- Cl12 Mn7 (space group P3̄m1): r2SCAN+U+rVV10 (remark: the magnetic order is undecided) net magnetic moment μ 0.79 Bohr magnetons per atom
- As5 Li6 Mn4 (space group C2): r2SCAN net magnetic moment μ 0.60 Bohr magnetons per atom
- Be1 Fe3 Ge2 Ti3 (space group P6̄2m): r2SCAN volume 13.3 A^3/atom
- KSi2As3 (space group C2/m): r2SCAN crystal density 3.28 g cm⁻³, signed distance to the hull of all other phases (positive above) 38 meV per atom, atomization energy per atom 3.44 eV per atom
- H3 I1 Mn2 O3 (space group P2₁/m): r2SCAN ΔH_f -1.34 eV per atom
- Ca1 Ga2 Ru2 (space group I4/mmm): r2SCAN net magnetic moment μ 0.00 Bohr magnetons per atom
- Cr1 O6 Sb1 Ti1 (space group P4₂nm): r2SCAN shear modulus 114 GPa, Young's modulus E 292 GPa
- Hf1 O4 Sr2 (space group P2₁/c): r2SCAN high-frequency dielectric constant ε_∞ (r2SCAN) 3.76
- Bi1 Rb1 S2 (space group R3̄m): HSE06+D3 volume 27.2 A^3/atom
- Al3 Ga2 Ge1 Ti2 (space group P4mm): r2SCAN bulk modulus B_0 115 GPa
- Bi4 Br5 O8 Y3 (space group P4mm): r2SCAN+D4 net magnetic moment μ 0.00 Bohr magnetons per atom
- KCuO (space group I4/mmm): an optimally tuned hybrid with spin-orbit coupling computed energy band gap 3.66 eV
- Bi1 Cl1 Hg1 S2 (space group C2/m): vdW-DF3-opt2 volume 26.7 A^3/atom
- Al3 C1 O4 Sc1 (space group R3m): r2SCAN computed direct gap E_g^dir 2.56 eV
- In1 Pt2 Y1 (space group Fm3̄m): r2SCAN volume 19.3 A^3/atom
- stetindite (cerium(IV) silicate): PBE net magnetic moment μ 0.00 Bohr magnetons per atom
- Al2 As1 O6 Tl1 (space group I4̄): r2SCAN+rVV10 crystal density 4.26 g cm⁻³, signed distance to the hull of all other phases (positive above) 129 meV per atom, atomization energy per atom 5.21 eV per atom
- Ba3 Nb4 O12 (space group Im3̄m): r2SCAN crystal density 6.09 g cm⁻³, signed distance to the hull of all other phases (positive above) 10 meV per atom, atomization energy per atom 6.58 eV per atom, total density of states (TDOS) at E_F 0.19 per eV per atom
- Ba1 Cd1 Si1 (space group P6̄m2): PBEsol with the coupling to phonons electronic specific heat coefficient γ 6.06 mJ/(mol K²)
- Cr2 Li1 Mn3 O8 (space group P1): r2SCAN+U crystal density 4.57 g cm⁻³
- AuCd-type MoIr: PBE shear modulus 175 GPa, Young's modulus E 443 GPa
- F4 O2 P2 (space group P1̄): r2SCAN+D4 net magnetic moment μ 0.00 Bohr magnetons per atom
- Cd1 O6 Sr2 Te1 (space group P2₁/c): DD-r2SCANH with spin-orbit coupling computed energy band gap 4.77 eV; vs measured: band gap = 3.8 eV (powder, diffuse reflectance)
- sodium carbide (space group Pa3̄): DD-r2SCANH excess of the smallest direct bandgap over the fundamental bandgap at the DD-r2SCANH level 0.14 eV
- B1 Mg2 O6 Ta1 (space group Cmcm): r2SCAN volume 10.4 A^3/atom
- BaZnBi2 (space group Imm2): r2SCAN net magnetic moment μ 0.00 Bohr magnetons per atom
- Bi1 Li3 S4 (space group I4̄2m): r2SCANh ΔH_f -0.87 eV per atom
- B1 Eu1 Ni4 (space group P6/mmm): r2SCAN ΔH_f -0.29 eV per atom
- Ba1 La2 Ni2 O7 (space group I4/mmm): PBEsol crystal density 7.21 g cm⁻³, total density of states (TDOS) at E_F 0.27 per eV per atom
- Sr2ScO4 (space group I4/mmm): PBE crystal density 4.40 g cm⁻³, signed distance to the hull of all other phases (positive above) 82 meV per atom, atomization energy per atom 5.60 eV per atom, total density of states (TDOS) at E_F 0.76 per eV per atom
- F6 Rb2 Tc1 (space group P3̄m1): r2SCAN current spin polarization along the optimal direction 0.0 %, maximum altermagnetic spin splitting 0.00 eV, average AM spin splitting 0.000 eV
- Al1 Li1 S4 Zn2 (space group I4̄2m): r2SCAN net magnetic moment μ 0.00 Bohr magnetons per atom